| Formula | Symmetry | System | Method | Remark | Result | observed |
|---|---|---|---|---|---|---|
| tin mercury zinc sulfide (SnHg<sub>2</sub>Zn<sub>3</sub>S<sub>6</sub>) | C2 | - | PBEsol | - | V/N 18.5 Å³ per atom | - |
| LiBrF<sub>6</sub> | R-3m | - | TASK | - | harmonic mean of the directional hole effective masses 1.933 m_e | - |
| rock salt indium antimonide | Fm-3m | P = 1 GPa | r2SCAN | - | bulk modulus B 60 GPa | InSb (phase not stated) at ambient pressure: bulk modulus = 47.9 GPa (77.6 K, from single-crystal elastic constants) |
| ScMnCu<sub>2</sub> intermetallic | P4/mmm | - | MACE-MPA-0 (machine-learned potential) | doubtful: it relaxed to a cell whose proportions differ from the given one's by over 8% | lowest ω<sub>opt</sub>(Γ) (< 0 if imaginary) 74.13 1/cm | - |
| MgNi2Te3 | P6322 | -0.8% biaxial strain in the (0001) plane | PET-OMat-S (machine-learned potential) | - | V/N 21.0 Å³ per atom | - |
| Cd<sub>2</sub>Ge<sub>3</sub>O<sub>8</sub> | C2/m | - | PBEsol | - | electron band mass 0.23 m_e | - |
| yttrium manganese palladium arsenide (Y<sub>2</sub>MnPd<sub>4</sub>As<sub>3</sub>) | P-4m2 | - | PBEsol | - | V/N 17.9 Å³ per atom | - |
| ScAsS4 | I-4 | - | HISS+SOC | without LO-TO splitting | ω<sub>max</sub>(Γ) 440 1/cm | - |
| Fe<sub>3</sub>Co<sub>4</sub>Ga<sub>2</sub> intermetallic | P-3m1 | - | r2SCAN | - | DOS within ~0.2 eV of E<sub>F</sub> 0.305 states/eV per atom; electron spin polarization in an energy window around E<sub>F</sub> 7.29 %; largest atomic spin magnetic moment 2.893 μ_B | - |
| Cu<sub>3</sub>As<sub>2</sub>O<sub>8</sub> | P-1 | - | HSE06 | not the ground state | formation energy -1.06 eV per atom | Cu3As2O8 (P21/c): formation enthalpy = -1522.6 kJ/mol (298 K) |
| InAl2NSb2 | Cm | on the lattice of InGa2NSb2 | r2SCAN | - | DOS within ~0.2 eV of E<sub>F</sub> 0.153 states/eV per atom | - |
| La2CrAlO6 | P4/mmm | on the lattice of Ac2CrAlO6 | PBEsol | - | C<sub>44</sub> 103.4 GPa; largest atomic spin magnetic moment 2.374 μ_B; Hill-averaged Poisson ratio 0.231; v<sub>L</sub> (polycrystal) 6.882 km s⁻¹; v<sub>t</sub> (polycrystal) 4.072 km s⁻¹; Debye temperature from elastic constants 592.6 K | - |
| C<sub>23</sub>H<sub>12</sub>F<sub>3</sub>NO<sub>6</sub>S<sub>4</sub> | P-1 | - | LDA | - | theoretical band gap E<sub>g</sub> 0.89 eV | - |
| manganese gallium germanide (Mn<sub>4</sub>GaGe<sub>3</sub>) | R3 | - | PBEsol | - | DOS within ~0.2 eV of E<sub>F</sub> 0.818 states/eV per atom; electron spin polarization in an energy window around E<sub>F</sub> 15.64 %; largest atomic spin magnetic moment 1.736 μ_B | - |
| radium chromium sulfide (RaCrS<sub>2</sub>) | P4/nmm | spin polarisation off | r2SCAN | - | V/N 23.4 Å³ per atom | - |
| hafnium zirconium nitride (HfZr<sub>3</sub>N<sub>4</sub>) | C2/m | under uniaxial strain of +1.5% in the [100] direction | HSE06 | - | DOS within ~0.2 eV of E<sub>F</sub> 0.244 states/eV per atom | - |
| ScV2B6 | P6/mmm | - | SevenNet-l3i5 (machine-learned potential) | - | V/N 8.4 Å³ per atom | - |
| NbW<sub>4</sub>Mo intermetallic | C2/m | - | HSE06 | - | formation energy -0.06 eV per atom | - |
| CaIrO3-type alumina | - | P = 6 GPa | DSH | - | theoretical direct band gap 8.326 eV | Al2O3 (R-3c) at ambient pressure: band gap = 9.0 eV |
| MgZn<sub>2</sub>InGaO<sub>6</sub> | Pm | (001) plane strained biaxially by +1.5% | PBEsol | - | electron band mass 0.19 m_e | - |
| lanthanum yttrium oxide (La<sub>7</sub>YO<sub>12</sub>) | Pm | +1.6% biaxial strain in (001), no Poisson relaxation | HSE06 | - | theoretical band gap E<sub>g</sub> 3.93 eV | - |
| scandium indium aluminum nitride (ScIn<sub>3</sub>AlN<sub>5</sub>) | Imm2 | (001) plane strained biaxially by +2% | HSE06 | - | theoretical direct band gap 1.614 eV; strain energy 4.950 meV atom⁻¹; average of the two in-plane principal stresses (tension taken as positive) 2.728 GPa | - |
| PtAuAg<sub>2</sub> intermetallic | R-3m | under uniaxial strain of +2.4% in the [0001] direction | PBEsol | - | V/N 16.3 Å³ per atom | - |
| Ti2N2O | Cmc21 | - | SevenNet-l3i5+D3(BJ) (machine-learned potential) | - | Hill-averaged shear modulus G<sub>H</sub> 18.77 GPa; Hill-averaged Young's modulus 51.53 GPa; Hill-averaged Poisson ratio 0.372; v<sub>L</sub> (polycrystal) 5.692 km s⁻¹; v<sub>t</sub> (polycrystal) 2.566 km s⁻¹; Debye temperature from elastic constants 340.0 K | - |
| Mn<sub>3</sub>Co<sub>2</sub>PtIr<sub>2</sub> intermetallic | Fmm2 | in the unit cell of Mn<sub>3</sub>Co<sub>2</sub>PtNi<sub>2</sub> | HSE06 | doubtful: the cells may be in different spin or electronic states, so their differences needn't come from the stated change | DOS within ~0.4 eV of E<sub>F</sub> 0.393 states/eV per atom; largest atomic spin magnetic moment 3.799 μ_B | - |
| SiZrGe<sub>2</sub>O<sub>8</sub> | P-42m | - | MACE-MPA-0 (machine-learned potential) | - | formation energy -2.33 eV per atom | - |
| C4H4O2 | P-1 | - | DSH | - | theoretical direct band gap 7.736 eV | - |
| Ge<sub>3</sub>Si<sub>6</sub>C | R3m | - | PET-OMAD-S (machine-learned potential) | - | bulk modulus B 90 GPa | - |
| IrAgNi<sub>2</sub>Al<sub>4</sub> intermetallic | I4mm | - | PET-OMat-S (machine-learned potential) | - | V/N 13.6 Å³ per atom | - |
| HfSiC<sub>2</sub> | Pmc2<sub>1</sub> | - | LDA | doubtful: it includes the strain energy of another functional's geometry | formation energy -0.16 eV per atom | - |
| silver tantalate | C2/m | P = 3 GPa | r2SCAN | - | electron band mass 0.52 m_e | - |
| CaCoSn intermetallic | P4/nmm | - | PBEsol | - | DOS within ~0.2 eV of E<sub>F</sub> 0.753 states/eV per atom; electron spin polarization in an energy window around E<sub>F</sub> 18.30 %; largest atomic spin magnetic moment 0.565 μ_B; MAE per atom (> 0 for easy axis) -0.020 meV atom⁻¹; magnetocrystalline anisotropy constant K (K > 0 for an easy axis) -0.149 MJ/m³; m<sub>L</sub> (most magnetic element) 0.039 μ_B | - |